We ran DFT-LDA on the 8-formula-unit anatase TiO2 supercell with 5 Sn substituted for Ti (single SQS, zero stress, space group P2, ideal anatase axes with a ≤ b) (remark: not checked against measurements) and found that its a is 3.865 Å, its lattice parameter b is 3.865 Å, its unit cell parameter c is 10.114 Å, its volume per formula unit is 37.78 Å3 and its maximum deviation of the cell angles from 90° is 0.2 deg.
When TiO2 in its anatase form (C2/c phase under +3% (112) epitaxial strain, crystallographic axes of ideal anatase chosen so that a ≤ b) is calculated with r²SCAN+rVV10 (remark: not checked against measurements), the a is 3.791 Å, the lattice parameter b is 3.791 Å, the unit cell parameter c is 9.701 Å, the volume per formula unit is 34.76 Å3 and the maximum deviation of the cell angles from 90° is 3.0 deg.
We ran r2SCAN meta-GGA on polar orthorhombic (Pca21) ZrO2 with Sr on 6.25% of the cation sites and compensating vacancies on 3.12% of the O sites (fully relaxed, single Zr30Sr2O62 SQS) (remark: not checked against measurements) and found that its lattice constant a is 5.310 Å, its lattice constant b is 5.079 Å and its c lattice parameter is 5.149 Å.
We ran r2SCAN meta-GGA on wurtzite GaN with Zn on 16.7% of the cation sites and Si on 16.7% of the cation sites (stress-free, one quasi-random Ga32Zn8Si8N48 cell) (remark: not checked against measurements) and found that its lattice constant a is 3.155 Å and its c lattice parameter is 5.138 Å.
We ran GGA-PBEsol on rutile TiO2 with 2 Ti replaced by Hf in a supercell of 8 formula units (one special quasirandom structure, relaxed to zero stress, P1, a ≤ b in the ideal rutile setting) (remark: not checked against measurements) and found that its a is 4.664 Å, its lattice parameter b is 4.668 Å, its unit cell parameter c is 3.009 Å, its volume per formula unit is 32.76 Å3 and its maximum deviation of the cell angles from 90° is 0.2 deg.
We ran r²SCAN+rVV10 on wurtzite GaN with In on 33.3% of the cation sites ((0001) film at +2% biaxial strain, one quasi-random Ga32In16N48 cell) (remark: not checked against measurements) and found that its lattice constant a is 3.361 Å and its c lattice parameter is 5.283 Å.
When rock salt GaN with Sc on 37.5% of the cation sites (stress-free, one quasi-random Ga30Sc18N48 cell) is calculated with r²SCAN+rVV10, the lattice constant a is 4.328 Å.
When Mg+Ti co-substituted rocksalt GaN (cation-site fractions: 12.5% Mg, 12.5% Ti) (fully relaxed, single Ga36Mg6Ti6N48 SQS) is calculated with r2SCAN meta-GGA (remark: not checked against measurements), the lattice constant a is 4.239 Å.
When wurtzite AlN with Be on 12.5% of the cation sites and Sn on 12.5% of the cation sites (stress-free, one quasi-random Al36Be6Sn6N48 cell) is calculated with GGA-PBEsol (remark: not checked against measurements), the lattice constant a is 3.132 Å and the c lattice parameter is 5.013 Å.
We ran r2SCAN meta-GGA on L12 Al3Sc (Pm-3m) and found that its a is 4.087 Å. Experimentally, it has a = 4.103 Å (L12 ordered cubic, 300 K).
We ran GGA-PBEsol on polar Pca2₁ orthorhombic ZrO2 ((101) film, biaxial in-plane strain of +3%) (remark: not checked against measurements) and found that its lattice constant a is 5.276 Å, its lattice constant b is 5.202 Å and its c lattice parameter is 5.079 Å.
We ran r²SCAN+rVV10 on anatase TiO2 with 3 Ga for Ti and 3 Ta for Ti in 8 formula units (one quasi-random cell, stress-free, space group P1, the ideal anatase cell's axes a ≤ b) (remark: not checked against measurements) and found that its a is 3.756 Å, its lattice parameter b is 3.786 Å, its unit cell parameter c is 10.275 Å, its volume per formula unit is 36.52 Å3 and its maximum deviation of the cell angles from 90° is 0.3 deg.
When polar orthorhombic (Pca21) ZrO2 with Ga on 6.25% of the cation sites and compensating vacancies on 1.56% of the O sites ((001) film, biaxial strain ε = 0%, one quasi-random cation arrangement in a Zr30Ga2O63 cell) is calculated with GGA-PBEsol (remark: not checked against measurements), the lattice constant a is 5.247 Å, the lattice constant b is 5.041 Å and the c lattice parameter is 5.067 Å.
When polar orthorhombic (Pca21) HfO2 with Sc on 18.8% of the cation sites and compensating vacancies on 4.69% of the O sites (stress-free, one quasi-random Hf26Sc6O61 cell) is calculated with GGA-PBEsol (remark: not checked against measurements; the polar phase is strongly distorted; a more distorted form of the stress-free polar phase is lower), the lattice constant a is 5.165 Å, the lattice constant b is 5.035 Å and the c lattice parameter is 5.059 Å.
We ran GGA-PBEsol on (La, Ga) co-substituted perovskite CaTiO3 (2 La on Ca sites and 2 Ga on Ti sites per 8 formula units) (single quasirandom supercell, fully relaxed at zero pressure, Pm phase, pseudocubic lattice parameters a ≤ b ≤ c) (remark: not checked against measurements) and found that its a is 3.822 Å, its lattice parameter b is 3.832 Å, its unit cell parameter c is 3.839 Å and its volume per formula unit is 56.21 Å3.
We ran r2SCAN meta-GGA on D022 Ga3Hf (I4/mmm) and found that its a is 3.858 Å and its unit-cell parameter c is 9.023 Å. When it is measured, a = 3.878, c = 9.017 Å (polycrystal, powder X-ray diffraction).
We ran r2SCAN meta-GGA on ZrO2:(Gd,Ta) in the polar Pca2₁ phase, on 12.5% and 12.5% of cation sites respectively (fully relaxed, single Zr24Gd4Ta4O64 SQS) (remark: not checked against measurements) and found that its lattice constant a is 5.309 Å, its lattice constant b is 5.099 Å and its c lattice parameter is 5.127 Å.
When NaCl-type Al0.67Sc0.33N with In substituting 8.33% of the cations (fully relaxed, single Al28Sc16In4N48 SQS) is calculated with GGA-PBEsol (remark: not checked against measurements), the lattice constant a is 4.267 Å.
When wurtzite Al0.75Sc0.25N with Y on 8.33% of the cation sites ((0001) film at +1% biaxial strain, one quasi-random Al32Sc12Y4N48 cell) is calculated with GGA-PBEsol (remark: not checked against measurements), the lattice constant a is 3.323 Å and the c lattice parameter is 4.948 Å.
We ran GGA-PBEsol on zinc blende Al0.75Sc0.25N doped with Hf on 6.25% of cation sites, charge-compensated by cation vacancies on 2.08% of cation sites (fully relaxed, single Al32Sc12Hf3N48 SQS) (remark: not checked against measurements) and found that its lattice constant a is 4.536 Å.
We ran DFT-LDA on wurtzite Al0.75Sc0.25N with C and O substituting for 4.17% and 4.17% of the anions, respectively (fully relaxed, single Al36Sc12C2N44O2 SQS) (remark: not checked against measurements) and found that its lattice constant a is 3.220 Å and its c lattice parameter is 4.887 Å.
We ran r2SCAN meta-GGA on zinc blende AlN with Ca on 8.33% of the cation sites and V on 4.17% of the cation sites (stress-free, one quasi-random Al42Ca4V2N48 cell) (remark: not checked against measurements) and found that its lattice constant a is 4.446 Å.
When cubic zirconium monophosphide is calculated with r2SCAN meta-GGA, the a is 5.2914 Å. In the lab, it shows a = 5.27 Å (NaCl type).
When layered hexagonal Al0.75Sc0.25N doped with 4.17 cat% Gd, held flat (fully relaxed, single Al34Sc12Gd2N48 SQS) is calculated with r2SCAN meta-GGA (remark: not checked against measurements), the lattice constant a is 3.426 Å and the c lattice parameter is 4.329 Å.